{"formula": "Li2SrSiO4", "sg": "I-42m", "xc": "evGW@r²SCAN", "calculated energy gap [eV]": 8.5}
{"formula": "SrSn3Te3Se", "sg": "Amm2", "xc": "PET-OMAD-S (machine-learned potential)", "V/N [Å3/atom]": 31}
{"formula": "Ba2CrSbO6", "sg": "Fm-3m", "xc": "HISS", "calculated energy gap [eV]": 4.1}
{"formula": "Mg3CdSe4", "sg": "R-3m", "xc": "revPBE0+SOC", "calculated energy gap [eV]": 2.5}
{"formula": "Zr2Cr3Ir", "sg": "R-3m", "case": "lattice fixed to that of Zr2V3Ir", "xc": "SevenNet-l3i5 (machine-learned potential)", "remark": "without LO-TO splitting", "highest-frequency Γ mode without LO–TO splitting [cm⁻¹]": 268}
{"formula": "tribarium tungstate", "sg": "C2/m", "xc": "r²SCAN+D3(BJ)-ATM", "electron effective mass m* [m₀]": 0.76}
{"formula": "Cu2InGaTe4", "sg": "I-42m", "xc": "r2SCAN", "remark": "doubtful: the gap is so narrow that the bands may be inverted", "electron effective mass m* [m₀]": 0.16}
{"formula": "Mg2ZnP2", "sg": "P3m1", "xc": "TASK", "calculated energy gap [eV]": 2.1}
{"formula": "cubic perovskite strontium metasilicate", "case": "-1.5% axial strain in the [110] direction", "xc": "PBEsol", "total energy per atom referenced to zero strain [meV per atom]": 2.898, "applied uniaxial stress (σ > 0 for tension) [GPa]": -6.320}
{"formula": "Ag2ScGaSe2Te2", "sg": "C2", "xc": "HSE06", "calculated energy gap [eV]": 1.9}
{"formula": "KAgCdS2", "sg": "P2/c", "xc": "DSH+SOC", "calculated energy gap [eV]": 3.7, "experiment": "KAgCdS2 (alloy, P-3m1): band gap = 1.92 eV (diffuse reflectance)"}
{"formula": "hexagonal vanadium diboride", "case": "+3% [0001] uniaxial strain, lateral dimensions fixed", "xc": "HSE06", "D(E) averaged from about 0.2 eV below to about 0.2 eV above EF [states/eV per atom]": 0.315, "Fermi velocity averaged over the Fermi surface [10⁵ m/s]": 5.968, "total energy per atom referenced to zero strain [meV per atom]": 11.77, "applied uniaxial stress (σ > 0 for tension) [GPa]": 15.88}